| formula | space group | case | functional | remark | result | expt. |
|---|---|---|---|---|---|---|
| Y$_{2}$S$_{3}$ | #164 | - | SevenNet-0 (machine-learned potential) | - | volume 23.5 Å³ per atom | Y2S3 (P21/m): volume 23.57 Å³/atom (293 K, diffraction) |
| Ca$_{5}$PdAu$_{4}$ | #123 | - | OFR2 | doubtful: it includes the strain energy of another functional's geometry | formation energy -0.72 eV per atom | - |
| CO2-III | Cmce | - | RS-DDH | - | calculated smallest direct gap 12.08 eV | - |
| MnTiF6 | P-1 | -2% biaxial strain in the (010) plane | HSE12s | doubtful | hole mass (harmonic mean over directions) 1.955 m_e | - |
| MnZn$_{12}$ | #204 | - | PET-OMat-S (machine-learned potential) | - | longitudinal speed of sound in a polycrystal 3.601 km/s; transverse speed of sound in a polycrystal 1.435 km/s; elastic Debye temperature 194.8 K | - |
| TaNbCo$_{5}$Ni | #123 | - | PBEsol | - | formation energy -0.26 eV per atom | - |
| RhSn2 | Cmce | +1% uniaxial strain along [100] | HSE12 | doubtful: the average over energy may be far from the value at the Fermi level itself, and can even change the other way | density of states within about 0.4 eV of the Fermi level 0.264 states/eV per atom | - |
| MnPt$_{3}$O$_{6}$ | #65 | - | r2SCAN+rVV10 | not the ground state | calculated band gap 0.15 eV | - |
| Ni2AgCu5 | C2/m | +2% uniaxial strain along [001] | r²SCAN | - | density of states within about 0.2 eV of the Fermi level 0.470 states/eV per atom; spin polarisation near the Fermi level -25.89 %; largest spin moment on one atom 0.439 μB; energy relative to the unstrained cell 2.431 meV/atom; uniaxial stress, positive in tension 3.212 GPa | - |
| Na4HF3 | Pm-3m | - | r²SCAN | - | volume 12.3 Å³ per atom | - |
| BiSc$_{3}$O$_{6}$ | #148 | - | TASK | - | onset of strong absorption (10 per μm) 4.915 eV; reflectance at 589 nm 12.54 %; refractive index at 589 nm 2.097; extinction coefficient at 589 nm 0.000; refractive index at 193 nm 2.976; extinction coefficient at 193 nm 1.035 | - |
| Cr$_{4}$IrRhSi$_{2}$ | #115 | - | r²SCAN | doubtful | magnetic moment 0.25 μB per atom | - |
| H4CuO2Cl2 | Pmna | at 5 GPa | PBEsol0 | - | calculated band gap 3.90 eV | - |
| TiNiCl6 | P-31m | - | vdW-DF-cx | - | magnetic moment 0.25 μB per atom | - |
| CaMg$_{6}$La | #187 | - | MACE-MPA-0 (machine-learned potential) | - | formation energy -0.07 eV per atom | - |
| Fe$_{5}$Co$_{2}$Ni | #131 | - | SevenNet-0 (machine-learned potential) | - | highest zone-centre vibration of the computed cell 260.9 cm⁻¹; energy relative to the I4/mmm order 3.673 meV/atom | - |